Simulation summary

[r2SCAN+rVV10] YNH15B3 [#36]: V/N = 9 Å3/atom
[DFT (r2SCAN)] AlCo4Y [#216]: V/N = 14 Å3/atom
[DFT (r2SCAN)] Pd5Mg2As2 [#123]: V/N = 17 Å3/atom
[DFT (r2SCAN)] PuClF2 [#63]: V/N = 18 Å3/atom
[r2SCAN+rVV10] La2AsBr2 [#164]: V/N = 32 Å3/atom
[r2SCAN+rVV10] Th6As2P3S [#12]: V/N = 25 Å3/atom
[r2SCAN+U] TbFeO3 [Pnma]: V/N = 11 Å3/atom; vs experiment: volume 11.39 Å³/atom (diffraction)
[DFT (r2SCAN)] Hg2RhF8 [P-1]: V/N = 14 Å3/atom
[r2SCAN+rVV10] C16H24CoN6O12 [P-1]: V/N = 9 Å3/atom
[DFT (r2SCAN)] Ba2MgIn3Al4 [P-4m2]: V/N = 27 Å3/atom
[r2SCAN+U] Co2BiAgF8 [#65]: V/N = 15 Å3/atom
[DFT (r2SCAN)] NaRaYB2O6 [#148]: V/N = 14 Å3/atom
[DFT (r2SCAN)] Ca2Mg3Au2Al [Cm]: V/N = 23 Å3/atom
[DFT (r2SCAN)] CoFe14Ge [#65]: V/N = 12 Å3/atom
[DFT (r2SCAN)] AuCaSrSi3 [#69]: V/N = 22 Å3/atom
[DFT (r2SCAN)] Cu4SnP10 [R3m]: V/N = 18 Å3/atom